With optB88-vdW, we obtain for rhombohedral ordered In0.8Ga0.2Sb0.4As0.6 (space group #160) a calculated band gap of 0.00 eV.
Calculations on alpha-PbO (space group #129) with HSE06 hybrid DFT yield a calculated band gap of 1.90 eV. In experiments on it, the band gap is 1.9 eV (tetragonal alpha-PbO, optical measurement).